## mercury gallium telluride (P-42c)
DFT-r2SCAN results
net magnetic moment μ: 0.00 μB/atom

## LuMoC2 (Pnma)
DFT-r2SCAN results
heat of formation: -0.40 eV per atom

## Rb2NiBr6 (I4/mmm)
r2SCAN+rVV10 with independent particles and r2SCAN+rVV10's gap results
ε_∞ (IPA): 18.30
variation of the optical absorption onset with polarisation: 0.26 eV

## La2GeSe (P4/mmm)
r2SCAN+rVV10 results
heat of formation: -1.69 eV per atom

## ordered AlSb0.2As0.8 (Imm2)
r2SCAN+rVV10 results
calculated bandgap: 1.16 eV

## Rb4CdBr6 (R-3c)
DFT-HSE06 results
calculated bandgap: 4.50 eV

## VSiAs (I4/mmm)
DFT-r2SCAN results
remark: the magnetic order is undecided
site magnetic moment (max.): 0.67 μB
μ_0M_s: 0.00 T
abs((N_↑ − N_↓)/(N_↑ + N_↓)) at E_F: 0.0 %
energy change from FM to the most stable non-FM ordering: -3 meV per magnetic atom

## RbNi3Se4 (P6/mmm)
DFT-r2SCAN results
energy relative to competing phases: 40 meV/atom
DOS(E_F): 0.52 per eV per atom

## LaMgAsI2 (P3m1)
r2SCAN+rVV10 results
average in-plane electron effective mass: 0.78 m₀

## Zr4GaC3 (R-3m)
DFT-r2SCAN results
volume per atom: 15.0 Å³ per atom

## thallium(I) phosphate (P63)
DFT-HSE06 results
volume per atom: 21.7 Å³ per atom

## NiOsSb4 (P21/c)
DFT-r2SCAN results
calculated density: 9.37 g cm⁻³
energy relative to competing phases: 56 meV/atom
cohesive energy E_c: 3.91 eV per atom
DOS(E_F): 0.10 per eV per atom

## titanium nitride fluoride (I41md)
r2SCAN+rVV10 results
calculated density: 3.65 g cm⁻³
energy relative to competing phases: 186 meV/atom
cohesive energy E_c: 5.92 eV per atom

## Cs4PbSe3 (Cm)
DFT-PBE results
calculated E_g^dir: 2.00 eV

## InAl2P3 (Imm2)
r2SCAN+rVV10 results
volume per atom: 21.9 Å³ per atom

## Na3SF (Pm-3m)
HSE06+D3 results
calculated E_g^dir: 4.18 eV
calculated density: 2.52 g cm⁻³
energy relative to competing phases: 31 meV/atom

## NH4Cl3 (R3m)
optB86b-vdW results
calculated bandgap: 2.32 eV

## PdAsS (Pmn21)
DFT-r2SCAN results
volume per atom: 18.5 Å³ per atom
measured: PdAsS (P213): volume 17.56 Å³/atom (diffraction)

## calcite-type magnesium carbonate
DFT-HSE06 results
remark: without LO-TO splitting
top zone-centre optical mode: 1497 1/cm
measured: highest zone-centre phonon 1446 cm⁻¹ (single crystal, Raman)

## Rb2Sn2O3 (Pm-3m)
r2SCAN+rVV10 results
calculated density: 4.77 g cm⁻³
energy relative to competing phases: 14 meV/atom
cohesive energy E_c: 4.05 eV per atom

## PaUCo2 (P213)
DFT-r2SCAN results
calculated density: 15.19 g cm⁻³
energy relative to competing phases: 18 meV/atom
cohesive energy E_c: 5.47 eV per atom
DOS(E_F): 0.89 per eV per atom

## Cd2As3I (C2/c)
DFT-HSE06 results
calculated bandgap: 1.44 eV

## molybdenum disulfide (C2/m)
vdW-DF-cx results
volume per atom: 17.4 Å³ per atom
measured: MoS2 (R3m): volume 17.68 Å³/atom (diffraction)

## scheelite-type strontium molybdate
DFT-r2SCAN results
ω_max(Γ) without LO-TO splitting: 902 1/cm
wavenumber of the most intense Raman band in the 120–400 cm⁻¹ region: 326 1/cm
dS/dΩ of the strongest Raman line within 120–400 cm⁻¹: 148.5 10⁻⁹ per cm and steradian
total Raman dS/dΩ (non-LO modes, 120–400 cm⁻¹): 379.4 10⁻⁹ per cm and steradian
fraction of the full spectrum's integrated Raman intensity due to the strongest line from 120 to 400 cm⁻¹: 17 %
measured: highest zone-centre phonon 888 cm⁻¹ (spontaneous Raman)